Simulation summary

formula; space group; system; method; remark; maximum zone-center phonon frequency (no LO-TO splitting) [cm^-1]; experiment
Mg2Ir2Ga3; C2/m, No. 12; -; PET-OMat-S (machine-learned potential); without LO-TO splitting; 273; -
Zr2CdC; P63/mmc, No. 194; -; DFT-HSE06; without LO-TO splitting; 580; -
BaMgSi; P63/mmc, No. 194; -; MACE-MPA-0 (machine-learned potential); without LO-TO splitting; 276; -
YZn2Al; Cmcm; -; PET-OMAD-S (machine-learned potential); without LO-TO splitting; 293; -
La3Co2NiSn3; P-62m; -; DFT-PBEsol; without LO-TO splitting; 194; -
C12H12N2Te2; P-1, No. 2; -; PET-OMat-S+D3(BJ) (machine-learned potential); without LO-TO splitting; 3132; -
CO2; P42/mnm, No. 136; at 6 GPa; HSE06+D3; without LO-TO splitting; 2447; CO2 (alpha-CO2 (cubic), Pa-3): highest zone-centre phonon = 2344 cm⁻¹ (film, 65 K, infrared transmission spectroscopy)
UPdAl; P-62m; -; SevenNet-0 (machine-learned potential); without LO-TO splitting; 337; -
TiTa2SiC4; R3m; -; SevenNet-l3i5 (machine-learned potential); without LO-TO splitting; 667; -
HgInPTe; R3m, No. 160; -; PET-OMat-S (machine-learned potential); without LO-TO splitting; 275; -
Cs2SeI6; Fm-3m, No. 225; -; optB88-vdW; without LO-TO splitting; 173; -
Cr2Hf2C3; C2/m; -; PET-OMat-S (machine-learned potential); without LO-TO splitting; 721; -
Mg3Hg3S4Se2; P3m1, No. 156; -; DFT-r2SCAN; without LO-TO splitting; 364; -
BaBiPS4; C2/m, No. 12; -; PET-OMAD-S (machine-learned potential); without LO-TO splitting; 556; -
ordered ZnGeAs1.5P0.5; C2, No. 5; -; MACE-MPA-0 (machine-learned potential); without LO-TO splitting; 332; -
BeLi2SiTe4; I-42m; -; MACE-MPA-0 (machine-learned potential); without LO-TO splitting; 430; -